{"formula": "SSe5Zn6", "sg": "P31m", "xc": "HSE06", "calculated bandgap energy [eV]": 2.61}
{"formula": "CdMg3SeTe3", "sg": "P3m1", "xc": "DSH", "calculated bandgap energy [eV]": 2.77}
{"formula": "Ba2Br6KNa", "sg": "R3", "case": "+1.5% biaxial strain in the (0001) plane, other dimensions held", "xc": "GW (G0W0@r2SCAN)", "calculated bandgap energy [eV]": 7.07}
{"formula": "Al3Ga2InSb6", "sg": "P3m1", "xc": "HSE06", "calculated bandgap energy [eV]": 0.62}
{"formula": "Na2Pt3Te4", "sg": "Fmmm", "xc": "mTASK", "calculated bandgap energy [eV]": 0.00}
{"formula": "Se2Te4W3", "sg": "P-6m2", "case": "-2.4% uniaxial strain along [0001]", "xc": "HISS", "calculated bandgap energy [eV]": 0.55}
{"formula": "1T-HfS2", "sg": "P-3m1", "case": "at 8 GPa", "xc": "optB88-vdW", "calculated bandgap energy [eV]": 0.41, "observed": "HfS2 (P-3m1) at ambient pressure: band gap 2.0 eV (indirect)"}
{"formula": "CdCsCuSe2", "sg": "Cmme", "xc": "PBEsol+D3", "calculated bandgap energy [eV]": 1.60}
{"formula": "Al3PdPt2", "sg": "P4/mmm", "case": "on the lattice of PdNi2Al3", "xc": "PBEsol", "calculated bandgap energy [eV]": 0.00}
{"formula": "2H-tungsten disulfide", "sg": "P63/mmc", "case": "+3% uniaxial strain along [11-20]", "xc": "LDA", "calculated bandgap energy [eV]": 0.89, "observed": "unstrained WS2 (P63/mmc): band gap 1.4 eV (bulk, indirect)"}
{"formula": "AsSSb3Te5", "sg": "R3m", "xc": "DD-r2SCANH", "calculated bandgap energy [eV]": 0.51}
{"formula": "Al3GaP3Sb", "sg": "Cm", "case": "-2% uniaxial strain along [010]", "xc": "r2SCAN+D3(BJ)", "calculated bandgap energy [eV]": 0.52}
{"formula": "yttrium pyrogermanate", "sg": "C2/m", "case": "+2% biaxial strain in the (001) plane", "xc": "DD-RSH-CAM", "calculated bandgap energy [eV]": 7.76}
{"formula": "wolframite-type scandium niobate", "sg": "P2/c", "xc": "HSE06", "calculated bandgap energy [eV]": 5.14, "observed": "optical gap 4.8 eV (from a fit with excitons, not a Tauc plot, at room temperature, by diffuse reflectance, on a powder)"}
{"formula": "Br4CdZn", "sg": "P2221", "xc": "HSE06", "calculated bandgap energy [eV]": 4.16}
{"formula": "AsIrS", "sg": "P213", "case": "on the lattice of IrSbS", "xc": "PBEsol", "calculated bandgap energy [eV]": 1.38}